DFT results

DFT-r2SCAN predicts that the (114) face of orthorhombic ZnGeAsP (space group I2_12_12_1, No. 24) (remark: may be polar) has a surface energy of 0.90 J/m2.
r2SCAN+U gives the (012) face of triclinic Ba4Ti11O26 (barium titanium oxide) (space group P1, No. 1) a surface energy of 0.89 J/m2.
DFT-HSE06 gives Magnéli phase tetravanadium heptoxide a bulk modulus in HSE06 of 223 GPa, a shear modulus in HSE06 of 99 GPa and a Young's modulus in HSE06 of 259 GPa.
DFT-r2SCAN gives monoclinic Sr4SeS3 (space group C2/m, No. 12) a density of 3.84 g/cm³, an energy above competing phases of 6 meV/atom and a cohesive energy of 4.76 eV/atom.
derived from AFQMC on cohesion (with the RPA's size correction) predicts that tetragonal AgCd2AlTe4 (silver cadmium aluminum telluride) (space group I-42m, No. 121) has a correlation contribution to the cohesive energy of 1.24 eV per atom.
DFT-r2SCAN gives cubic Ti3ON3 (space group I-43m, No. 217) a bulk modulus of 175 GPa.
DFT-r2SCAN gives the (11-22) face of hexagonal Ti3V2Si3 (titanium vanadium silicide) (space group P6_3/mcm, No. 193) a work function of 4.11 eV.
r2SCAN+rVV10 predicts that triclinic ZnCu2SiTeS3 (space group P1, No. 1) has a net magnetic moment of 0.00 μB/atom.
DFT-r2SCAN predicts that tetragonal intermetallic Mn3Ni (space group I4/mmm, No. 139) has a largest atomic moment of 3.57 μB, a magnetisation of 0.92 T, a size of the spin polarisation at Fermi level of 27 % and a lead of parallel spins over the best other order of -126 meV per magnetic atom.
DFT-r2SCAN predicts that the (001) face of monoclinic Ca5B3O9F (space group Cm, No. 8) has a surface energy of 0.96 J/m2.
r2SCAN+U gives Cu5V2O10 (space group P-1) a largest atomic moment of 0.68 μB, a magnetisation of 0.00 T and a lead of parallel spins over the best other order of -20 meV per magnetic atom.
r2SCAN+rVV10 predicts that beta-bismuth tetratitanate (spin-unpolarized) has a volume of 12.1 Å³/atom. Measurements on Bi2Ti4O11 (C2/m) find a volume of 12.24 Å³/atom (diffraction).
r2SCAN+rVV10 predicts that the (213) face of chalcopyrite zinc tin phosphide (remark: may be polar) has a surface energy of 1.12 J/m2.
DFT-r2SCAN predicts that the (110) face of tetragonal intermetallic Fe2TcGa (space group I4/mmm, No. 139) has a surface energy of 2.19 J/m2.
PBEsol+DMFT at 600 K with a fixed double counting, paramagnetic predicts that MnFeSn4 (space group I422) has a paramagnet's gap by DMFT of 0.0 eV, a largest instantaneous local moment along one axis by DMFT of 3.15 μB and a paramagnet's largest lasting local moment along one axis by DMFT of 2.82 μB.
DFT-HSE06 predicts that orthorhombic CrFeTeO6 (space group Cmmm, No. 65) has a computed least direct gap of 3.01 eV and a computed band gap with spin-orbit coupling of 3.01 eV.
DFT-HSE06 predicts that cubic Bi12SnO20 (bismuth tin oxide) (space group I23, No. 197) has a computed band gap of 3.51 eV. Experiment gives it a band gap of 2.86 eV (powder, 295 K, diffuse reflectance).
DFT-r2SCAN predicts that monoclinic Nb6C5 has a density of 7.62 g/cm³, an energy above competing phases of -66 meV/atom, a cohesive energy of 7.66 eV/atom and a states at Fermi level of 0.36 per eV per atom.
r2SCAN+U+rVV10 predicts that monoclinic Al2VO5 (aluminum vanadium oxide) (space group C2/c, No. 15) has a net magnetic moment of 0.00 μB/atom.
DFT-r2SCAN predicts that Cu8Ag (space group I4/mmm) has a volume of 12.1 Å³/atom.
r2SCAN+rVV10 gives Bi2In2Se5 (space group P-3m1) a formation energy of -0.48 eV/atom.
HSE06+D3 predicts that chalcopyrite copper gallium telluride has a formation energy of -0.34 eV/atom. When it is measured, the formation enthalpy is -168.2 kJ/mol.
DFT-r2SCAN predicts that orthorhombic Ca3CrN3 (calcium chromium nitride) (space group Cmcm, No. 63) has a net magnetic moment of 0.00 μB/atom.
DFT-r2SCAN gives orthorhombic intermetallic Sm2Ir2Al (space group Immm, No. 71) a volume of 21.0 Å³/atom.